DFT results

Bi24 Rh1 S48 Sb7(010) surface (P1, #1) | r2SCAN+rVV10 | specific surface energy 0.36 J m⁻²
P16 Pt16 Y15 Yb1 (Fmm2, #42) | r²SCAN | formation energy from the elements -1.51 eV per atom
Hf3 Ti1 V8(001) surface (Cm, #8) | r²SCAN | specific surface energy 2.06 J m⁻²
Ca1 Ga1 Ge1 Ir2 (P4/nmm, #129) | r²SCAN | mass density 10.51 g/cc | ΔE vs. competing phases -34 meV atom⁻¹ | atomization energy per atom 5.34 eV per atom | DOS(EF) 0.35 per eV per atom
B1 Mo1 Nb1 (Cmcm, #63) | r²SCAN | K0 256 GPa
CaCu2Sn2 (P4/nmm), (102) surface | r²SCAN | work function φ 4.06 eV
Ba2 Mg1 O6 Se1 (Fm-3m, #225) | r²SCAN | mass density 6.23 g/cc | ΔE vs. competing phases 34 meV atom⁻¹ | atomization energy per atom 4.76 eV per atom
As2 Mg1 (I4_122, #98) | r²SCAN | formation energy from the elements -0.42 eV per atom
α-bismuth monobromide (C2/m, #12) | r2SCAN+rVV10 | modulus of rigidity (G) 9 GPa | modulus of elasticity 24 GPa
CuZnF5 (P21/c) | r²SCAN | formation energy from the elements -2.02 eV per atom
Ag1 Br3 Hg1(100) surface (Cmc2_1, #36) | r2SCAN+D4 | specific surface energy 0.20 J m⁻²
P2 Pt3 S8 (P-3m1, #164) | a calculation of effective masses (r2SCAN on HSE06's structure, without spin-orbit coupling) | vertical energy spacing from the valence band edge to the next band below 0.25 eV
molybdenum diiodide (Cmce, #64) | r2SCAN+rVV10 | mass density 5.52 g/cc | ΔE vs. competing phases -92 meV atom⁻¹ | atomization energy per atom 3.41 eV per atom [experiment: density = 5.28 g/cm³ (given as specific gravity)]
Nb3 Re1 Zr2(10-17) surface (R-3m, #166) | r²SCAN | work function φ 3.59 eV
Mo7 W24 Zr1(331) surface (Fm-3m, #225) | r²SCAN | specific surface energy 3.54 J m⁻²
aluminum monosulfide (P6_3/mmc, #194) | HSE06+D3 | average volume per atom 20.9 Å³/atom
Ba8 Ir1 O2(021) surface (C2/m, #12) | r2SCAN+rVV10 | work function φ 2.31 eV
Cd11Zn4TaTe16 (Cm) | r2SCAN+rVV10 | modulus of rigidity (G) 14 GPa | modulus of elasticity 38 GPa
Sc2 Se4 Zn1(100) surface (Fd-3m, #227) | r²SCAN (remark: may be polar) | specific surface energy 0.64 J m⁻²
Cu3 Se2 Ta1 Te2(110) surface (Cmm2, #35), atoms: as cut | HSE06, as a correction to r2SCAN+rVV10 | HSE06 ionisation potential (IP) 4.48 eV | electron affinity χ calculated with HSE06 2.71 eV
Li4 Mg1 Sb2 (R3m, #160) | r2SCAN+rVV10 | K0 37 GPa
alpha-platinum dioxide (P-3m1, #164), point defect Cr_Pt | the study of a defect (r2SCAN+rVV10, along one configuration coordinate) | full width at half maximum of the defect emission at room temperature 0.28 eV | Huang–Rhys parameter S of the defect center 2.5
Ba8Zn7Pd(CO3)8F16 (P-6) | r²SCAN | formation energy from the elements -2.51 eV per atom
Ge1 Ni4 Si3 (P2_1/m, #11), point defect Al_i | r²SCAN | net cell magnetic moment change ΔM for one added Al atom 0.00 Bohr magnetons
double perovskite barium calcium tungstate (Fm-3m, #225) | r²SCAN | average volume per atom 14.8 Å³/atom [experiment: Ba2CaWO6 (I4/m): volume = 14.81 Å³/atom (diffraction)]
In1 Y2(112) surface (Pnma, #62) | r²SCAN | work function φ 3.24 eV
Sr2LaGaO5 (Fmmm) | HSE | calculated band gap Eg 5.04 eV
ZrTi3N4 (Cmmm), dilute Cl solute | r²SCAN | enthalpy of solution of Cl substituting for N 0.67 eV | heat of solution of chlorine on the nitrogen sublattice at the solubility limit 3.19 eV | relaxation volume of Cl on the N site 12.2 Å³
Ag3SbSe4 (I-42m), interstitial Cu | the study of a defect (r2SCAN, against HSE06's band edges) | defect formation energy for a midgap Fermi level, minimized over the allowed atomic chemical potentials 0.56 eV | formation energy of the interstitial with the Fermi level at midgap, referenced to the pure element 0.20 eV
Zn7Ni8PdO16 (R-3m) | r2SCAN+U | formation energy from the elements -1.31 eV per atom
Al3 Cu1 Sc2 (P6_3/mmc, #194), elements: metals | r²SCAN | minimum anti-site pair energy 0.20 eV
C3 N1 Ti4 (R-3m, #166) | r²SCAN | modulus of rigidity (G) 211 GPa | modulus of elasticity 502 GPa